{"compound": "K2NiP2", "space_group": "No. 63", "method": "r2SCAN", "high-frequency dielectric constant": 7.27, "ε_ionic": 4.14, "refr. index": 2.70, "Δn": 0.912, "reflectance in the transparent region below the gap": 0.211, "electronic contribution to the polarizability [Å³ per formula unit]": 19.7}
{"compound": "Ca3AlAs3", "space_group": "Pnma", "method": "r2SCAN", "high-frequency dielectric constant": 8.44, "ε_ionic": 8.04, "refr. index": 2.91, "Δn": 0.090, "reflectance in the transparent region below the gap": 0.238, "electronic contribution to the polarizability [Å³ per formula unit]": 29.3}
{"compound": "WCl4 (tungsten tetrachloride)", "space_group": "No. 2", "method": "r2SCAN+U+rVV10 and HSE06", "high-frequency dielectric constant": 3.90, "ε_ionic": 2.33, "refr. index": 1.98, "Δn": 0.382, "reflectance in the transparent region below the gap": 0.108, "electronic contribution to the polarizability [Å³ per formula unit]": 14.5}
{"compound": "NASICON-type Na4Zr2Si3O12", "method": "r2SCAN", "high-frequency dielectric constant": 2.93, "ε_ionic": 8.97, "refr. index": 1.71, "Δn": 0.032, "reflectance in the transparent region below the gap": 0.069, "electronic contribution to the polarizability [Å³ per formula unit]": 25.2, "expt.": "refractive index = 1.715 (at 589 nm, middle principal value)"}
{"compound": "Ag7AlF12", "space_group": "P-1", "method": "r2SCAN and HSE06", "high-frequency dielectric constant": 4.63, "ε_ionic": 8.29, "refr. index": 2.15, "Δn": 0.802, "reflectance in the transparent region below the gap": 0.133, "electronic contribution to the polarizability [Å³ per formula unit]": 35.5}
{"compound": "K3NbO(HF2)F5", "space_group": "No. 15", "method": "r2SCAN", "remark": "has imaginary modes", "high-frequency dielectric constant": 2.07, "refr. index": 1.44, "Δn": 0.047, "reflectance in the transparent region below the gap": 0.032, "electronic contribution to the polarizability [Å³ per formula unit]": 13.0, "highest infrared-active longitudinal optical mode frequency [cm-1]": 1709}
{"compound": "Cs2KRh(CN)6", "space_group": "No. 14", "method": "HSE06", "high-frequency dielectric constant": 2.31, "refr. index": 1.52, "Δn": 0.013, "reflectance in the transparent region below the gap": 0.043, "electronic contribution to the polarizability [Å³ per formula unit]": 26.0}
{"compound": "CsBrF", "space_group": "No. 139", "method": "HSE06", "high-frequency dielectric constant": 2.73, "refr. index": 1.65, "Δn": 0.368, "reflectance in the transparent region below the gap": 0.061, "electronic contribution to the polarizability [Å³ per formula unit]": 7.81}
{"compound": "3R-Lu2CCl2", "method": "r2SCAN and r2SCAN+rVV10", "high-frequency dielectric constant": 6.49, "ε_ionic": 14.5, "refr. index": 2.55, "Δn": 0.777, "reflectance in the transparent region below the gap": 0.190, "electronic contribution to the polarizability [Å³ per formula unit]": 15.5}
{"compound": "Ag2MgScF7", "space_group": "No. 44", "method": "r2SCAN", "high-frequency dielectric constant": 2.49, "refr. index": 1.58, "Δn": 0.017, "reflectance in the transparent region below the gap": 0.050, "electronic contribution to the polarizability [Å³ per formula unit]": 12.0, "highest infrared-active longitudinal optical mode frequency [cm-1]": 605}
{"compound": "NaTiSi2O6", "space_group": "P-1", "method": "HSE06", "high-frequency dielectric constant": 2.99, "refr. index": 1.73, "Δn": 0.034, "reflectance in the transparent region below the gap": 0.071, "electronic contribution to the polarizability [Å³ per formula unit]": 10.5}
{"compound": "Sr2YWO6", "space_group": "No. 14", "method": "PBEsol+U", "high-frequency dielectric constant": 4.62, "ε_ionic": 18.5, "refr. index": 2.15, "Δn": 0.019, "reflectance in the transparent region below the gap": 0.133, "electronic contribution to the polarizability [Å³ per formula unit]": 18.0}
{"compound": "NiAu2GeO4", "space_group": "P2/m", "method": "HSE06", "high-frequency dielectric constant": 7.03, "refr. index": 2.65, "Δn": 0.442, "reflectance in the transparent region below the gap": 0.205, "electronic contribution to the polarizability [Å³ per formula unit]": 15.2}
{"compound": "CaAl4O7", "space_group": "C2/c", "method": "r2SCAN", "high-frequency dielectric constant": 2.68, "ε_ionic": 5.52, "refr. index": 1.64, "Δn": 0.031, "reflectance in the transparent region below the gap": 0.058, "electronic contribution to the polarizability [Å³ per formula unit]": 12.7, "expt.": "refractive index = 1.64 (single crystal, approximate, 0.4% Nd), size of the birefringence = 0.035 (monoclinic, single crystal, at 589 nm)"}
{"compound": "KFe2Mo2O10H3", "space_group": "No. 12", "method": "HSE06", "high-frequency dielectric constant": 3.28, "refr. index": 1.81, "Δn": 0.103, "reflectance in the transparent region below the gap": 0.083, "electronic contribution to the polarizability [Å³ per formula unit]": 23.0}
{"compound": "BaC2O2N2", "space_group": "R-3c", "method": "r2SCAN", "high-frequency dielectric constant": 3.04, "ε_ionic": 4.93, "refr. index": 1.74, "Δn": 0.297, "reflectance in the transparent region below the gap": 0.073, "electronic contribution to the polarizability [Å³ per formula unit]": 9.53}
{"compound": "LiTiP2O7 (lithium titanium pyrophosphate)", "space_group": "No. 4", "method": "r2SCAN+U and HSE06", "high-frequency dielectric constant": 2.69, "ε_ionic": 4.10, "refr. index": 1.64, "Δn": 0.046, "reflectance in the transparent region below the gap": 0.059, "electronic contribution to the polarizability [Å³ per formula unit]": 11.5}
{"compound": "Sr3Cu2Fe2O5Se2", "space_group": "I4/mmm", "method": "r2SCAN and PBEsol+U", "high-frequency dielectric constant": 7.77, "ε_ionic": 16.6, "refr. index": 2.79, "Δn": 0.028, "reflectance in the transparent region below the gap": 0.223, "electronic contribution to the polarizability [Å³ per formula unit]": 34.9}
{"compound": "Tl2ZnI4", "space_group": "P21", "method": "HSE06", "high-frequency dielectric constant": 4.82, "refr. index": 2.20, "Δn": 0.052, "reflectance in the transparent region below the gap": 0.140, "electronic contribution to the polarizability [Å³ per formula unit]": 36.2}
{"compound": "NaSi2O4(OH)·H2O", "space_group": "No. 43", "method": "r2SCAN", "high-frequency dielectric constant": 2.29, "ε_ionic": 2.74, "refr. index": 1.51, "Δn": 0.025, "reflectance in the transparent region below the gap": 0.042, "electronic contribution to the polarizability [Å³ per formula unit]": 9.25, "expt.": "refractive index = 1.507 (at 589 nm, middle principal value)"}
{"compound": "CdZn4S5", "space_group": "P3m1", "method": "r2SCAN", "high-frequency dielectric constant": 5.43, "ε_ionic": 3.21, "refr. index": 2.33, "Δn": 0.044, "reflectance in the transparent region below the gap": 0.159, "electronic contribution to the polarizability [Å³ per formula unit]": 29.4, "expt.": "Cd0.2Zn0.8S (alloy): electronic permittivity = 5.1 (infrared reflection)"}
{"compound": "Pd(SO4)2", "space_group": "No. 12", "method": "r2SCAN and r2SCAN+rVV10", "high-frequency dielectric constant": 4.12, "ε_ionic": 2.63, "refr. index": 2.03, "Δn": 0.936, "reflectance in the transparent region below the gap": 0.116, "electronic contribution to the polarizability [Å³ per formula unit]": 17.1}
{"compound": "MgFeTeO6", "space_group": "No. 149", "method": "r2SCAN+U and HSE06", "high-frequency dielectric constant": 4.82, "ε_ionic": 7.73, "refr. index": 2.20, "Δn": 0.498, "reflectance in the transparent region below the gap": 0.140, "electronic contribution to the polarizability [Å³ per formula unit]": 13.3}
{"compound": "CuMnGaS3", "space_group": "Cm", "method": "HSE06", "high-frequency dielectric constant": 5.94, "refr. index": 2.44, "Δn": 0.038, "reflectance in the transparent region below the gap": 0.175, "electronic contribution to the polarizability [Å³ per formula unit]": 17.4}